PBE0@PBE gives willemite-II Si3N4 [I-43d] (+1.2% biaxial strain in the (111) plane) a theoretical bandgap of 6.1 eV. Measurements on unstrained Si3N4 (amorphous) find a band gap of 5.0 eV (approximate value).
AM05 gives rubidium tin oxide (Rb4SnO4) [P-1] (+1% uniaxial strain along [100]) a theoretical bandgap of 2.2 eV.
r²SCAN+D3(BJ) gives wurtzite aluminum nitride a theoretical bandgap of 4.8 eV. In experiments on it, the band gap is 6.2 eV (wurtzite, 298 K).
PW91 predicts that a two-dimensional (2D) nanosheet of molybdenum tantalum sulfide (MoTaS4) (on the lattice of MoReS4) has a theoretical bandgap of 0.0 eV.
PBE0@PBE predicts that ordered Cd0.25Zn0.75O [Amm2] has a theoretical bandgap of 2.7 eV. In experiments on Cd0.25Zn0.75O (alloy, P63mc), the band gap is 2.46 eV (film, near-band-edge luminescence).
SCAN predicts that SrRuO3 [Pm-3m] (on the lattice of SrHfO3) has a theoretical bandgap of 0.0 eV. Measurements on unstrained SrRuO3 (Pnma) find a band gap of 0 eV (a metal, no gap).
HSE06+D3(BJ) gives Ge3SiO8 [Pmm2] a theoretical bandgap of 4.4 eV.
DFT-HSE06 predicts that hafnium zirconium molybdenum nitride (HfZr2MoN4) [Pmm2] has a theoretical bandgap of 0.0 eV.
DFT-PBEsol gives intermetallic FeCo3 [Cmmm] (+0.75% uniaxial strain along [001]) a theoretical bandgap of 0.0 eV.
DFT (LDA) gives a sheet of ScSbSTe2 a theoretical bandgap of 1.0 eV.
BLYP gives La2NAs [P3m1] a theoretical bandgap of 1.1 eV.
DFT-r2SCAN predicts that GeSSe [P3m1] (-0.8% biaxial strain in the (0001) plane) (remark: doubtful: the gap is so narrow that the bands may be crossed or inverted) has a theoretical bandgap of 0.1 eV.
HSE06@PBE predicts that MgZn2Te3 [Pmm2] has a theoretical bandgap of 2.2 eV.
GW (G₀W₀@PBE) predicts that rhombohedral double perovskite Ba2BiTaO6 (-1% biaxial strain in the (0001) plane) has a theoretical bandgap of 3.5 eV. Experiment gives Ba2BiTaO6 (R-3) a band gap of 3.2 eV (film, 40 nm, optical absorption).
HSE06@PBE gives InAlPSb [R3m] a theoretical bandgap of 0.7 eV.
GFN1-xTB (tight binding) gives ordered MoS1.5Se0.5 [P2_1/m] (-1.2% biaxial strain in the (001) plane) (remark: doubtful: it relaxed to a cell whose proportions differ from the given one's by over 8%) a theoretical bandgap of 1.2 eV. When MoS1.5Se0.5 (alloy, P63/mmc) is measured, the optical gap is 1.79 eV (1 layer, photoluminescence).
GW (G₀W₀@PBE) gives alpha-gallium trifluoride a theoretical bandgap of 8.5 eV. As measured, GaF3 (R-3c) has a band gap of 9.6 eV (rhombohedral).
SCAN gives ZrNiSi2 [Pmn21] (-1.5% biaxial strain in the (010) plane, other dimensions held) a theoretical bandgap of 0.0 eV.
HSE06@PBE predicts that cadmium zinc tin oxide (CdZnSnO4) [Imma] (-1.5% uniaxial strain along [100]) has a theoretical bandgap of 2.1 eV.
PW91 predicts that Sr2SbNbO6 [Pmm2] has a theoretical bandgap of 0.8 eV.
GW (G₀W₀@PBE) gives cubic perovskite LN a theoretical bandgap of 2.6 eV. As measured, LiNbO3 (R3c) has an optical gap of 3.8 eV (single crystal, onset of fundamental absorption, approximate).
DFT-PBE gives yttrium indium nitride (YIn2N3) [Immm] (+1.6% biaxial strain in the (001) plane) a theoretical bandgap of 0.2 eV.
HSE06@PBE predicts that lithium disilicate (Li2Si2O5) [Ccc2] (+3% biaxial strain in the (001) plane) has a theoretical bandgap of 6.9 eV.
HSE06@PBE gives Ga8P7Sb [Cm] (+1.5% uniaxial strain along [010]) a theoretical bandgap of 1.0 eV.
vdW-DF-cx gives hexagonal zinc(II) selenide (+3% biaxial strain in the (0001) plane) a theoretical bandgap of 1.1 eV. As measured, unstrained ZnSe (wurtzite, P63mc) has a band gap of 2.8 eV (0 K, direct).
DFT-PBE predicts that β-tin(IV) nitride (+2% biaxial strain in the (11-20) plane, other dimensions held) has a theoretical bandgap of 0.0 eV. As measured, unstrained Sn3N4 (γ, spinel, Fd-3m) has a band gap of 1.55 eV.
DFT-PBE predicts that ordered Sc0.5Ga0.5N [P-3m1] (on the lattice of ScAlN2) has a theoretical bandgap of 0.4 eV.
WC gives HfVN2 [R-3m] a theoretical bandgap of 0.0 eV.
PBE0@PBE gives SnSSe [R3m] (-1.6% uniaxial strain along [1-100]) a theoretical bandgap of 1.7 eV. Experiment gives SnSSe (alloy, P-3m1) a band gap of 1.59 eV (nanostructure, diffuse reflectance).
GLLB-SC gives Zr2SiGe3N8 [Cm] a theoretical bandgap of 2.2 eV.
DFT (LDA) predicts that intermetallic ScZrCo2In [Cmmm] has a theoretical bandgap of 0.0 eV.
DFT-PBEsol gives GeSi5 [C2/m] a theoretical bandgap of 0.2 eV.